Calculated properties

antiperovskite Li3OBr (Pm-3m), neutral O vacancy, 40-atom cell by HSE06@PBE -> theoretical maximum gap around the Fermi energy 3.524 eV, theoretical energy gap between occupied and unoccupied states 2.017 eV
cobalt sulfoantimonide (CoSbS) (P213, #198) by PBEsol -> theoretical maximum gap around the Fermi energy 0.524 eV, theoretical energy gap between occupied and unoccupied states 0.524 eV; vs observed: CoSbS (pararammelsbergite type, Pbca): band gap = 0.5 eV (thermal gap, from data above 600 K, resistivity vs temperature)
GaIn2O6Sc (R3, #146), Hf dopant on a Sc site (Hf_Sc), 1 in 4 by revTPSS -> theoretical maximum gap around the Fermi energy 2.022 eV, theoretical energy gap between occupied and unoccupied states 0.000 eV
Al4PAs2Sb (P-42m) by PBE -> theoretical maximum gap around the Fermi energy 0.651 eV, theoretical energy gap between occupied and unoccupied states 0.651 eV
AsPSnZn (Cc, #9), neutral O interstitial (O_i), 32-atom cell by HSE06+D3(BJ) -> theoretical maximum gap around the Fermi energy 1.229 eV, theoretical energy gap between occupied and unoccupied states 1.229 eV
stishovite (silicon(IV) oxide) (P42/mnm, #136) by HSE06 -> theoretical maximum gap around the Fermi energy 7.110 eV, theoretical energy gap between occupied and unoccupied states 7.110 eV; vs observed: optical gap = 8.75 eV (single crystal, 290 K, optical absorption threshold)
Al4GeO8 (C2/m), Zn substituting for Al (4-fold site), 25% Zn by mBJ -> theoretical maximum gap around the Fermi energy 3.413 eV, theoretical energy gap between occupied and unoccupied states 1.078 eV
wurtzite AlP (P63mc) by r2SCAN -> theoretical maximum gap around the Fermi energy 2.295 eV, theoretical energy gap between occupied and unoccupied states 2.295 eV; vs observed: AlP (F-43m): band gap = 2.5 eV (0 K)